Simulation summary

HfCo3B2 (space group P6/mmm)
functional: DFT (r2SCAN)
atomic volume: 10.0 Å³ per atom
expt.: volume = 10.27 Å³/atom (diffraction)

Ta-Rh compound Ta4Rh (space group I4/m, tetragonal)
functional: MACE-MPA-0 (machine-learned potential)
atomic volume: 17.2 Å³ per atom

Ti-Co-Au compound Ti2CoAu (space group P4/mmm, tetragonal)
functional: optB88-vdW
atomic volume: 15.0 Å³ per atom

aluminum diboride (AlB2) (space group P6/mmm, hexagonal)
functional: hybrid DFT (HSE06)
atomic volume: 8.4 Å³ per atom

Fe-Pb compound Fe3Pb (space group P4mm, tetragonal)
functional: DFT (r2SCAN)
remark: not the ground state
atomic volume: 15.1 Å³ per atom

Ga2In4Se5S (space group P3m1, trigonal), uniaxially strained by -2.4% along [1-100]
functional: r2SCAN+D3(BJ)
atomic volume: 27.0 Å³ per atom

PdRb2SSe (space group C2/m, monoclinic), ordered C2/m structure with 100% unlike-atom pairs
functional: PET-MAD-S 1.6 (machine-learned potential)
atomic volume: 27.8 Å³ per atom

GeSiC (space group Ima2, orthorhombic), at a pressure of 3 GPa
functional: GFN1-xTB (tight binding)
remark: doubtful: it relaxed to a cell whose proportions differ from the given one's by over 8%
atomic volume: 14.1 Å³ per atom

Ni2In3 (space group P-3m1), -0.75% uniaxial strain along [11-20]
functional: DFT (r2SCAN)
atomic volume: 17.6 Å³ per atom
expt.: unstrained Ni2In3 (P-3m1): volume = 17.65 Å³/atom (diffraction)

Mg3Cd2ZnTe6 (space group P-4m2)
functional: DFT (r2SCAN)
atomic volume: 33.3 Å³ per atom

Mg-Cd-Sc-In compound MgCd2Sc6In3 (space group C2/m, monoclinic)
functional: DFT (PBEsol)
atomic volume: 21.5 Å³ per atom

Hf-Au compound Hf5Au3 (space group P4/mmm, tetragonal)
functional: DFT (r2SCAN)
atomic volume: 20.0 Å³ per atom